Simulation summary

DFT (r2SCAN) run on orthorhombic MgGeN2, silicon dopant on a germanium site, 1 out of 8 finished: substitution energy = -2.45 eV
HSEsol run on Li3YAs2 (#164) finished: calculated smallest direct gap = 1.743 eV
PET-MAD-S 1.6 (machine-learned potential) run on CaAl2Te4 (100) (#97), 16.0-Å-thick slab finished: surface energy = 0.13 J/m²
hybrid DFT (HSE06) run on Ba3MgGe2 (010) (#72), 23.0-Å-thick slab finished: electron affinity = 1.65 eV
DFT (r2SCAN) run on Y3AuZn2 (110) (#123), 10.0-Å-thick slab finished: mean distance to the nearest neighbour = 2.986 Å, distance between the film's outermost nuclei = 7.628 Å, shortest distance between two atoms = 2.965 Å
rev-vdW-DF2 run on SnPtTe4 (#2) finished: density of states within about 0.4 eV of the Fermi level = 0.337 states/eV per atom
hybrid DFT (HSE06) run on Rb12Zn6PTe11 (#1) finished: lattice constant a = 8.954 Å, lattice constant b = 8.956 Å, lattice constant c = 15.99 Å
DFT (r2SCAN) run on CoIrSi4 (#123), platinum dopant on an iridium site, 1 out of 4 finished: density of states within about 0.4 eV of the Fermi level = 0.270 states/eV per atom
DFT (PBEsol) run on CaMg5La4 (#123) finished: formation energy = -0.09 eV per atom
PBEsol+D3(BJ) run on CaGe2O5 (#55) finished: calculated widest gap near the Fermi level = 2.984 eV, calculated gap between filled and empty levels = 2.984 eV
DFT (r2SCAN) run on purpurite (MnPO4), titanium dopant on a manganese site, doped with 25% titanium (remark: not the ground state) finished: lattice constant a = 9.794 Å, lattice constant b = 5.935 Å, lattice constant c = 4.867 Å, mean distance from the doped site to its 4 nearest neighbours = 1.943 Å, change in volume per atom = 2.078 %
WC run on Ti3Ta2NbRu6 (#99) finished: density of states within about 0.4 eV of the Fermi level = 1.073 states/eV per atom
DFT (PBEsol) run on Hf3UN4 (#221) finished: volume = 12.0 Å³ per atom
DFT (PBEsol) run on Fe3Ni5 (11-20) (#160), 3.7-Å-thick slab finished: work function = 4.42 eV
HLE17 run on SrMgAl4 (10-10) (#191), 12.0-Å-thick slab (remark: doubtful) finished: density of states within about 0.2 eV of the Fermi level = 0.369 states/eV per atom
hybrid DFT (HSE06) run on LiCaAs (#62) finished: lattice constant a = 7.231 Å, lattice constant b = 4.305 Å, lattice constant c = 7.904 Å, density = 3.292 g/cm³, mean distance to the nearest neighbour = 2.743 Å, shortest distance between two atoms = 2.614 Å [lab value: a = 7.233, b = 4.313, c = 7.895 Å (on the paper's own axes)]
DFT (r2SCAN) run on Sn2Ge13Si (P3m1), neutral Si-on-Ge antisite (site 12 of 13), 48-atom cell finished: mean outward shift of the defect site's first shell of neighbours = -0.042 Å, largest shift of a host atom = 0.045 Å
DFT (r2SCAN) run on CaRu4Sn6 (001) (#121), 14.7-Å-thick slab finished: calculated band gap = 0.00 eV
hybrid DFT (HSE06) run on tetradymite-type Sb2SeTe2, aluminum dopant on an antimony site, 1 out of 14 (remark: doubtful: it includes the strain energy of another functional's geometry) finished: substitution energy = -1.16 eV
DFT (r2SCAN) run on TaW2 (#194) finished: elastic constant C33 = 391.1 GPa, elastic constant C44 = 71.60 GPa, Poisson's ratio (Hill average) = 0.347, longitudinal speed of sound in a polycrystal = 4.707 km/s, transverse speed of sound in a polycrystal = 2.278 km/s, elastic Debye temperature = 294.6 K
EAM (force field) run on Ta3Mo (100) (#51), 6.9-Å-thick slab finished: surface energy = 2.07 J/m²
DFT (r2SCAN) run on PtNiCu2Al6 (P3m1) finished: lattice constant a = 4.143 Å, lattice constant c = 9.902 Å
DFT (r2SCAN) run on Pt5AgZn4 (#123), neutral silver-on-platinum antisite (site 2 of 3), 40-atom cell, chemical potentials of the pure elements finished: formation energy = 0.93 eV
MACE-MPA-0 (machine-learned potential) run on CrMoCN (P3m1) finished: elastic constant C44 = 142.2 GPa, Poisson's ratio (Hill average) = 0.312, longitudinal speed of sound in a polycrystal = 8.602 km/s, transverse speed of sound in a polycrystal = 4.494 km/s, elastic Debye temperature = 713.9 K
HISS run on Co2Pt2Cu3 (100) (#12), 10.2-Å-thick slab finished: work function = 4.92 eV
r²SCAN0 run on CaWO4 (#88), scandium dopant on a calcium site, 1 out of 8 finished: calculated widest gap near the Fermi level = 4.811 eV, calculated gap between filled and empty levels = 0.000 eV, net spin moment of the cell = 1 μB, largest spin moment on one atom = 0.213 μB
HISS run on Ta2WMoP4 (P-6m2), (11-20) surface, 8.1 Å film finished: work function = 4.40 eV
SevenNet-0 (machine-learned potential) run on CdF2 (P42/mnm), (110) surface, 7.2 Å film finished: surface energy = 0.34 J/m²
hybrid DFT (HSE06) run on Nb6WRh (#139) (remark: doubtful: it includes the strain energy of another functional's geometry) finished: formation energy = -0.17 eV per atom
hybrid DFT (HSE06) run on BaN6 (#11) finished: shortest distance between two atoms = 1.157 Å
MACE-MPA-0 (machine-learned potential) run on SrCa2Au3 (101) (#123), 13.8-Å-thick slab finished: surface energy = 0.64 J/m²
DFT (PBEsol) run on Ni3AgAl4 (R3m), (11-20) surface, 6.8 Å film finished: net magnetic moment = 0.18 μB per atom